CuIn₂ [#225], at 20 GPa
functional: PBEsol
mean atomic volume: 17.1 Å³ per atom

MnC₂O₆ [#14]
functional: PBE+D3(BJ)
mean atomic volume: 14.0 Å³ per atom
experiment: MnC2O6 (C2/c): volume = 14.68 Å³/atom (diffraction)

AlFeLa₂O₆ [#148], -0.5% biaxial strain in the (0001) plane
functional: MACE-MPA-0 (machine-learned potential)
mean atomic volume: 11.8 Å³ per atom

WHf₃CN₃ [#99]
functional: PBE
mean atomic volume: 11.5 Å³ per atom

AuPd [#166], +2.25% biaxial strain in the (10-10) plane
functional: PBE
mean atomic volume: 16.9 Å³ per atom

In3GaSbAs3 [Pm]
functional: PET-OMat-S (machine-learned potential)
mean atomic volume: 29.8 Å³ per atom

SnGeSi₂O₈ [#6]
functional: r²SCAN
mean atomic volume: 9.2 Å³ per atom

In₄SbAs₃ [#65]
functional: LDA
mean atomic volume: 23.4 Å³ per atom

SnGeS2Te2 [Pm], at 6 GPa
functional: PBE+D3(BJ)
mean atomic volume: 21.7 Å³ per atom

CoTe2 [Pa-3]
functional: PBEsol
mean atomic volume: 19.9 Å³ per atom
experiment: CoTe2 (Pnnm): volume = 21.60 Å³/atom (diffraction)

HfMgH₃ [#63]
functional: PBEsol
mean atomic volume: 10.0 Å³ per atom

CdI2-type magnesium iodide, -1.6% biaxial strain in the (0001) plane
functional: r2SCAN+D3(BJ)
mean atomic volume: 33.6 Å³ per atom
experiment: unstrained MgI2 (P-3m1): volume = 34.18 Å³/atom (150 K, diffraction)

NiCo₂TiSi₂ [#26], +1.5% uniaxial strain along [100]
functional: PBEsol
mean atomic volume: 11.5 Å³ per atom

Si₅C₇ [#38], at 0.5 GPa
functional: LDA
mean atomic volume: 12.1 Å³ per atom

rhombohedral KNbO3 [R3m]
functional: LDA
mean atomic volume: 12.4 Å³ per atom
experiment: KNbO3 (P4mm): volume = 12.98 Å³/atom (diffraction)

GeSi₂O₆ [#5], -1% biaxial strain in the (001) plane
functional: PET-MAD-S 1.6 (machine-learned potential)
mean atomic volume: 12.8 Å³ per atom

orthorhombic magnesium germanium nitride, +1% biaxial strain in the (001) plane
functional: PET-OMat-S (machine-learned potential)
mean atomic volume: 12.3 Å³ per atom

half-Heusler NiHfSi, -0.75% biaxial strain in the (001) plane
functional: PBEsol
mean atomic volume: 15.6 Å³ per atom

cubic AlLaO3 [Pm-3m]
functional: MACE-MPA-0+D3(BJ) (machine-learned potential)
mean atomic volume: 10.9 Å³ per atom
experiment: volume = 11.08 Å³/atom (diffraction)

Ag₂Y [#139]
functional: PBE
mean atomic volume: 21.7 Å³ per atom

VMoN₂ [#25]
functional: r²SCAN
mean atomic volume: 9.3 Å³ per atom

InTi₃O₆ [#146]
functional: SevenNet-l3i5 (machine-learned potential)
mean atomic volume: 11.6 Å³ per atom

SrGa2 [P6/mmm]
functional: SCAN
mean atomic volume: 25.6 Å³ per atom

strontium bromide [#136]
functional: rev-vdW-DF2
mean atomic volume: 38.8 Å³ per atom
experiment: SrBr2 (P4/n): volume = 32.08 Å³/atom (diffraction)